Calculated properties

1. BiPO<sub>4</sub> (bismuth orthophosphate) (Cmcm), +1.5% isotropic strain within the (010) plane: PET-OMat-S (machine-learned potential) average volume per atom 14.2 A^3/atom [experiment: unstrained BiPO4 (P21/m): volume = 13.44 Å³/atom (diffraction)]
2. rutile (titanium(IV) oxide): PBE average volume per atom 10.7 A^3/atom [experiment: volume = 10.40 Å³/atom (diffraction)]
3. Ag2 As1 K1 O4 (I-42m), ε_[110] = +1.5%, uniaxial: PBE average volume per atom 16.2 A^3/atom [experiment: unstrained Ag2 As1 K1 O4 (I-42m): volume = 15.42 Å³/atom (293 K, diffraction)]
4. Ge2 Ni9 Tb1 (I4<sub>1</sub>/amd): PBE average volume per atom 12.7 A^3/atom
5. dolomite-type BaB<sub>2</sub>SnO<sub>6</sub>: LAK average volume per atom 13.1 A^3/atom
6. Al1 In1 P1 Sb1 (R3m): PBE average volume per atom 28.2 A^3/atom
7. Bi1 Cl1 Nb1 (P3m1): vdW-DF2 average volume per atom 26.7 A^3/atom
8. Al1 Co1 Ni1 (F-43m): r²SCAN average volume per atom 13.6 A^3/atom